Calculated properties

| compound | space group | system | theory | volume [Å³ per atom] | experiment |
|---|---|---|---|---|---|
| Y₃In₂AlN₆ | P4mm, no. 99 | - | PET-OMAD-S (machine-learned potential) | 12.9 | - |
| 24R-SiC | - | +2.4% biaxial strain in the (0001) plane | MEAM (force field) | 10.8 | unstrained SiC (24-layer polytype, R3m): volume 10.37 Å³/atom (diffraction) |